Fe2Ga3Al3 (P2/m, #10), (001) biaxial strain, ε = +1.5%
functional: PBE
lattice constant a: 6.370 Å
lattice constant b: 6.578 Å
lattice constant c: 6.221 Å
density: 5.119 g/cm³
mean distance to the nearest neighbour: 2.389 Å
shortest distance from Fe to its first shell of neighbours: 2.357 Å

silver orthoborate (R-3c, #167)
functional: PBE
formation energy: -0.9 eV/atom

Cu2In2SeS3 (C2)
functional: AM05
remark: doubtful: it includes the strain energy of another functional's geometry
formation energy: -0.4 eV/atom

stannite-type silver zinc tin sulfide, +1.5% biaxial strain in (110), no Poisson relaxation
functional: HSE06@PBE
calculated band gap: 1.2 eV

Au5Sb (R32, #155)
functional: PET-OMat-S (machine-learned potential)
elastic constant C44: 21.76 GPa
Poisson's ratio (Hill average): 0.428
longitudinal speed of sound in a polycrystal: 2.943 km/s
transverse speed of sound in a polycrystal: 1.042 km/s
elastic Debye temperature: 131.8 K

Rb4Au7Sn2 (R-3m, #166), +1.5% uniaxial strain parallel to [0001]
functional: PBEsol
volume: 30 Å³/atom
measured: unstrained Rb4Au7Sn2 (R-3m): volume = 29.88 Å³/atom (diffraction)

Zr5C2N3 (R-3m, #166), (0001) biaxial strain, ε = -3%
functional: PET-OMAD-S (machine-learned potential)
energy relative to the unstrained cell: 29.92 meV/atom
mean in-plane stress, positive in tension: -13.55 GPa

ScFeTa2O8 (Imm2, #44)
functional: SevenNet-0 (machine-learned potential)
bulk modulus: 186 GPa

Ge2SnTiO6 (Pmm2)
functional: SevenNet-l3i5 (machine-learned potential)
formation energy: -1.7 eV/atom

AuYSeTe (P3m1), at 2 GPa
functional: PET-OMat-S (machine-learned potential)
volume: 29 Å³/atom

YScTa2O8 (C2, #5), (001) biaxial strain, ε = +1%
functional: PBE
volume: 12 Å³/atom

TaV2N3 (P-6m2), on the lattice of TaNb2N3
functional: rSCAN
remark: doubtful
density of states within about 0.2 eV of the Fermi level: 0.103 states/eV per atom